CdAs2O6 [P-31m] by PET-OMat-S (machine-learned potential) -> V/N 11.6 Å³/atom [experiment: volume = 10.91 Å³/atom (293 K, diffraction)]
TiMoN₂ [P-6m2, #187], (10-10) in-plane biaxial strain of -2% by PBE -> V/N 9.7 Å³/atom